At the HSE06 level, hafnium zirconate (HfZrO₄) (space group No. 31) shows a calculated smallest direct gap of 4.669 eV.
According to HSE06, As1 In2 P1 (space group No. 166) has a calculated smallest direct gap of 0.898 eV.
At the HSE06+D3(BJ) level, Al1 Sb1 Se3 (space group No. 12) (using the AlAsSe₃ cell parameters) shows a calculated smallest direct gap of 1.608 eV.
At the r2SCAN level, bromellite (beryllium monoxide) shows a calculated smallest direct gap of 8.523 eV. Experimentally, BeO (P63mc) has a band gap of 10.6 eV.
According to GW (G₀W₀@r2SCAN), Ag2Ga2SeSTe2 (space group C2) (-0.5% biaxial strain in the (001) plane) has a calculated smallest direct gap of 1.504 eV.
At the GW (G₀W₀@r2SCAN) level, zinc-blende magnesium telluride (ε = +2% along [001], all other strain components zero) shows a calculated smallest direct gap of 3.896 eV. In experiments on unstrained MgTe (F-43m), the band gap is 3.6 eV.
At the HSE06 level, wolframite-type scandium orthoniobate (uniaxial [001] strain of -1%) shows a calculated smallest direct gap of 5.268 eV, an energy relative to the unstrained cell of 0.820 meV/atom and a uniaxial stress, positive in tension of -2.260 GPa. As measured, unstrained ScNbO4 (monoclinic wolframite-type, P2/c) has a band gap of 4.8 eV (powder, UV-vis diffuse reflectance).
According to B3PW91, Pb3 Te5 Zn2 (space group No. 119) has a calculated smallest direct gap of 1.550 eV.
According to PBEsol, CaO (space group P63/mmc) (+1.5% biaxial strain in the (0001) plane, other dimensions held) has a calculated smallest direct gap of 3.311 eV. When unstrained CaO (Fm-3m) is measured, the smallest direct gap is 7.08 eV (assigned to Γ though others put the least direct gap at X, at an unstated temperature).
At the SCAN0 level, Al1 Ga1 N2 (space group No. 123) shows a calculated smallest direct gap of 4.735 eV.
According to evGW@r2SCAN, Ge9 Si7 (space group No. 156) has a calculated smallest direct gap of 1.051 eV.
At the LDA level, Ga2 Pb1 S2 Se2 (space group No. 66) shows a calculated smallest direct gap of 2.104 eV.
According to HSE06, Hg1 I4 Li2 (space group No. 121) (under 0.5 GPa pressure) has a calculated smallest direct gap of 3.046 eV.
At the GW (G₀W₀@HSE06) level, As2 K1 Ta1 (space group No. 122) ((001)-plane biaxial strain: +1.6%) shows a calculated smallest direct gap of 1.255 eV.
At the HSE06 level, zinc-blende SiGe (space group No. 216) (sheared by +3.6% between the [001] and [110] axes) shows a calculated smallest direct gap of 2.283 eV, an energy relative to the unstrained cell of 6.695 meV/atom and a shear stress of 2.797 GPa.
At the mBJ level, Mg1 O2 Zn1 (space group No. 115) (uniaxial [001] strain of -1%) shows a calculated smallest direct gap of 3.832 eV. Experimentally, Mg1 O2 Zn1 (alloy, P63mc) has a band gap of 4.5 eV (film).
At the HSE06 level, Cd1 In4 P4 Se1 (space group No. 160) (sheared by +2.4% between the [1-100] and [11-20] axes) shows a calculated smallest direct gap of 1.144 eV, an energy relative to the unstrained cell of 1.654 meV/atom and a shear stress of 0.839 GPa.
According to DD-RSH-CAM+SOC, As4 Cd1 Hg1 Sr4 (space group No. 8) ((001)-plane biaxial strain: -0.5%) has a calculated smallest direct gap of 0.894 eV.
At the HSE06 level, Al2 Ga1 P3 (space group No. 44) (under 4 GPa pressure) shows a calculated smallest direct gap of 2.564 eV.
According to r2SCAN+rVV10, Mg4 O5 Zn1 (space group No. 139) (under 6 GPa pressure) has a calculated smallest direct gap of 4.752 eV.
According to N12-SX, gallium monosulfide (GaS) (space group No. 166) (sheared by +1.12% between the [1-100] and [0001] axes) has a calculated smallest direct gap of 2.773 eV. When GaS (3-layer polytype, R-3m) is measured, the band gap is 2.55 eV (film, room-temperature photoluminescence).
According to HSE06, Au1 Ca1 Sb1 Sr1 (space group No. 216) has a calculated smallest direct gap of 0.696 eV.
At the HSE06 level, zinc metasilicate (ZnSiO₃) (space group No. 38) (using the ZnGeO₃ cell parameters) shows a calculated smallest direct gap of 4.518 eV.
At the M06-2X level, Au3 Rb1 Se2 (space group No. 164) shows a calculated smallest direct gap of 5.098 eV.
According to HSE06, Ag1 Ga2 Sb1 Te2 (space group No. 119) (using the AgGa₂AsTe₂ cell parameters) has a calculated smallest direct gap of 0.719 eV.
At the r2SCAN50 level, Hf2PbSiO8 (space group Cmm2) (on the lattice of Hf2SnSiO8) shows a calculated smallest direct gap of 6.759 eV.
According to PBEsol+D4, Hg1 Mg3 S4 (space group No. 215) ((110)-plane biaxial strain: +2%) has a calculated smallest direct gap of 1.767 eV.
According to HSE06, platinous sulfide (PtS) (space group No. 131) ((110)-plane biaxial strain: -0.8%) has a calculated smallest direct gap of 1.866 eV, an energy relative to the unstrained cell of 1.202 meV/atom and a mean in-plane stress, positive in tension of -1.289 GPa. In experiments on unstrained PtS (tetragonal, B17, P42/mmc), the optical gap is 0.8 eV (polycrystal).
According to LDA, Hf1 O4 Sn1 (space group No. 65) (-2.25% (100) biaxial strain, out-of-plane dimension fixed) has a calculated smallest direct gap of 2.561 eV.
According to HSE06, Bi2 Ca1 S4 (space group No. 166) has a calculated smallest direct gap of 1.861 eV.
At the r2SCANh level, Be1 S2 Zn1 (space group No. 115) shows a calculated smallest direct gap of 4.248 eV.
At the HSE06+D3(BJ) level, Al1 In1 Te3 (space group No. 12) shows a calculated smallest direct gap of 1.066 eV and a hole mass (harmonic mean over directions) of 0.277 m_e.